orthorhombic PdCu5Zn6 (Cmmm), neutral C interstitial defect (C_i), 36-atom supercell by r²SCAN => D(E) averaged from about 0.4 eV below to about 0.4 eV above EF 0.262 states/eV per atom
orthorhombic Ca7MgC16 (Fmmm) by HSE => ΔHf 0.04 eV/atom
tetragonal dilithium oxide (P4_2/mnm) by rev-vdW-DF2 => computed minimum direct band gap 3.615 eV
monoclinic BaCuCrTe3 (P2_1/m), (010) face, d_slab = 4.2 Å by r2SCAN+rVV10 => IP 4.73 eV
hexagonal PtNi6Ge (P-6m2) by HSE => D(E) averaged from about 0.4 eV below to about 0.4 eV above EF 0.417 states/eV per atom, spin polarization near the Fermi level -38.24 %, maximum site-projected spin moment 0.792 μ_B
Ta4VMo, (110) slab, ~9 Å thick, outermost V replaced by Nb by TM => workfunction 4.82 eV
orthorhombic Ir2Rh (Immm), (001) face, d_slab = 12.1 Å by LDA => workfunction 4.87 eV
Rb2TeSe2 (Cmc21), (110) surface, 12.7 Å film by r²SCAN => conduction band minimum below the vacuum level 2.75 eV
NbMoCr2C2 (P4mm), (110) surface, 8.6 Å film by r²SCAN => D(E) averaged from about 0.2 eV below to about 0.2 eV above EF 0.672 states/eV per atom
Ni2AgIn (P-3m1), (10-10) surface, 5.8 Å film by HSE => computed band gap 0.00 eV
tetragonal Co3Al (I4/mmm) by r²SCAN => mean atomic volume 11.3 Å3/atom
trigonal LaAg3Sb2 (P-3m1), neutral La interstitial (La_i), supercell size: 36 atoms, reference: pure elements by MS0 (remark: doubtful: it includes the strain energy of another functional's geometry) => formation enthalpy 2.47 eV
SrSiV2O8 (P-3), (10-10) surface, 4.6 Å film by BEEF-vdW => IP 7.58 eV
tetragonal strontium chromate(VI) (I4_1/a) by HSE => mean atomic volume 13.9 Å3/atom; vs experimental value: SrCrO4 (P21/c): volume 14.26 Å³/atom (diffraction)
L12 TiPd3 (Pm-3m), Sb substitutional on Ti (SbTi), sublattice concentration 1/8 by HSE (remark: doubtful: it includes the strain energy of another functional's geometry) => substitutional energy 0.83 eV
Rh2Ga5 (P-1) by r2SCAN+SOC => D(E) averaged from about 0.4 eV below to about 0.4 eV above EF 0.206 states/eV per atom